Computed values

wurtzite GaN in P63mc, +3% biaxial strain in the (0001) plane by GW (G0W0 from PBE) => calculated band gap 2.63 eV; vs lab value: unstrained GaN (P63mc): band gap = 3.34 eV
Sc4In3AlN8 in No. 6 by PBEsol => calculated band gap 1.09 eV
CdMgS2 in No. 160, +1.5% (0001) biaxial strain, out-of-plane dimension fixed by AM05 => calculated band gap 1.94 eV
TiGe in No. 216 by HSE06 => calculated band gap 0.63 eV